Calculated properties

According to linear response in PBEsol, Sr2GaSn (Amm2, #38) has an electron-phonon coupling λ of 0.22.

According to HSE06, RaSn2P2 (I41/amd, #141) has a computed band gap of 1.1 eV.

According to r2SCAN+rVV10, LiAgMgI4 (I-4, #82) has a density of 4.31 g/cm³, an energy above competing phases of 36 meV/atom and a cohesive energy of 2.73 eV/atom.

According to crystal optics for second-harmonic generation (r2SCAN+rVV10's bands, shifted to HSE06's gap), PbMgF4 (Cmc21, #36) (wavelength: 1064) has a walk-off of the best phase-matched direction at 1064 nm of 1.8 degrees, a birefringence at 1064 nm of 0.059 and a shortest phase-matched harmonic of 318 nm.

At the r²SCAN level, ThAuSi (I41md, #109) shows a volume of 22 Å³/atom. Experiment gives ThAuSi (P-6m2) a volume of 21.81 Å³/atom (diffraction).

At the r²SCAN level, La3MgON3 (R3m, #160) shows a volume of 17 Å³/atom.

According to r2SCAN+rVV10, Ba4Cd2SbAs3 (Cm, #8) has a hole mass in the heaviest direction of 1.28 mₑ, a holes' distance to the next band at their edge of 0.13 eV, an electrons' least distance to the next band, among the states near their edge of 0.62 eV, a holes' least distance to the next band, among the states near their edge of 0.06 eV, a mean mass of the heavier carrier of 0.40 mₑ and a contrast between the electrons' and the holes' directions of 7.9.

According to a calculation of effective masses (r2SCAN on HSE06's structure, without spin-orbit coupling), NaPb2LaSe4 (I4/mmm, #139) has a hole mass in the lightest direction of 0.17 mₑ, a hole mass in the heaviest direction of 0.40 mₑ, a holes' distance to the next band at their edge of 0.11 eV, an electrons' least distance to the next band, among the states near their edge of 0.23 eV, a holes' least distance to the next band, among the states near their edge of 0.03 eV and a distance from the electrons' edge to the other spin's of 0.00 eV.

At the r2SCAN+rVV10, averaged at 300 K level, LiCu3HfTe4 (P-43m, #215) shows a mean hole mass of 0.67 mₑ.

According to r²SCAN, K2GeSi3O9 (P63/m, #176) has a formation energy of -2.7 eV/atom.

At the r²SCAN level, NaLiO (P63/mmc) shows a strongest Raman line above 50 cm⁻¹ of 553 cm⁻¹, a scattering efficiency of the strongest Raman line above 50 cm⁻¹ of 13.7 10⁻⁹ per cm and steradian, a scattering efficiency of all the Raman lines above 50 cm⁻¹, longitudinal ones aside of 16.9 10⁻⁹ per cm and steradian, a share of the strongest Raman line in the area of all above 50 cm⁻¹, longitudinal ones aside of 81 % and a highest vibration at Γ, without the longitudinal shift of 556 cm⁻¹.

According to r²SCAN, Li2PdSb (F-43m, #216) has a formation energy of -0.7 eV/atom.

At the r²SCAN level, Li2In3 (P4/mmm, #123) shows a density of 5.72 g/cm³, an energy above competing phases of 62 meV/atom, a cohesive energy of 2.33 eV/atom and a states at Fermi level of 0.32 per eV per atom.

At the HSE06 level, Mg2H2Se (P-3m1, #164) shows a formation energy of -0.6 eV/atom.

At the r²SCAN level, Be3WN4 (I-42m) shows a computed band gap of 3.6 eV.

According to r²SCAN, zinc fluorotitanate (Fm-3m, #225) has a magnetic moment of 0.0 μB/atom.

According to r²SCAN, Ca8Si19O40F12 (P1) (remark: without LO-TO splitting) has a highest zone-center phonon of 1229 cm-1.

At the DD-RSH-CAM with spin-orbit coupling level, InSiHS (P21/m, #11) shows a computed excess of the least direct gap over the band gap by DD-RSH-CAM of 0.00 eV.

At the PBE level, barium zinc oxide (P3121, #152) shows a magnetic moment of 0.0 μB/atom.

According to a learned potential, harmonic, on a structure that the potential relaxed and DFT didn't, KBF4 (I-42m) has a lowest optical phonon at Γ (negative if imaginary) by a learned potential of 64 cm⁻¹, a highest phonon at Γ without the LO shift by a learned potential of 1077 cm⁻¹, a lowest phonon among the waves that double the cell (negative if imaginary) by a learned potential of -18 cm⁻¹, a most imaginary phonon (negative, or 0 if there is none) by a learned potential of -18 cm⁻¹ and a top of the phonon spectrum by a learned potential of 1164 cm⁻¹.

At the r²SCAN level, Zr3Ni20P6 (Fm-3m) shows a spin polarisation of the current, negative for the minority spin of 0.0 %, a lowest plasma frequency of any direction of 1.69 eV, a highest plasma frequency of any direction of 1.69 eV, a resistivity times mean free path of 26.6 10⁻¹⁶ Ω m², a resistivity times mean free path, along the best axis of 26.6 10⁻¹⁶ Ω m² and a resistivity times mean free path, along the worst axis of 26.6 10⁻¹⁶ Ω m².

At the r²SCAN level, LaNiIn4 (Cmcm, #63) shows a spin polarisation of the current, negative for the minority spin of 0.0 %, a lowest plasma frequency of any direction of 3.22 eV, a highest plasma frequency of any direction of 4.72 eV, a resistivity times mean free path of 19.7 10⁻¹⁶ Ω m², a resistivity times mean free path, along the best axis of 15.9 10⁻¹⁶ Ω m² and a resistivity times mean free path, along the worst axis of 30.1 10⁻¹⁶ Ω m².

According to r2SCAN+rVV10, at 300 K with vibrations, dipotassium telluride (Fm-3m, #225) has a volume at 300 K with vibrations by r2SCAN of 45.66 Å³ per atom. In the lab, it shows a volume of 46.50 Å³/atom (diffraction).

According to HSE06, LiAgS (F-43m, #216) has a magnetic moment of 0.0 μB/atom.